Simulation summary

crystal  space group  lab value  method  remark  ω_max(Γ) [1/cm]
Ni5In3  Cmmm  -  SevenNet-l3i5 (machine-learned potential)  without LO-TO splitting  222
TiNb2WC4  R3m  -  PET-OMAD-S (machine-learned potential)  without LO-TO splitting  691
BaCaSnO4  Cmc21  -  rigid-ion Morse (force field)  without LO-TO splitting  853
LaAg5Te4  C2/m  -  PET-OMAD-S (machine-learned potential)  without LO-TO splitting  152
beta-magnesium silicide  -  highest zone-centre phonon 266.9 cm⁻¹ (300 K, infrared-active TO mode)  PET-OMat-S (machine-learned potential)  without LO-TO splitting  277
TaMoCr2C2  Pm  -  HSE  without LO-TO splitting  774
Sr2Ca3Pt2  C2/m  -  PET-OMat-S (machine-learned potential)  without LO-TO splitting  205
HfNb2N  P4/nmm  -  GGA-PBEsol  without LO-TO splitting  556
zinc germanate  R-3  highest zone-centre phonon 802 cm⁻¹ (micro-Raman)  HSE  without LO-TO splitting  808
VPtGa  P63/mmc  -  HSE  not the ground state; doubtful; without LO-TO splitting  251
RhAg3Cu4  I4/mmm  -  r²SCAN  without LO-TO splitting  217
FeAlSn  I4mm  -  GGA-PBEsol  without LO-TO splitting  361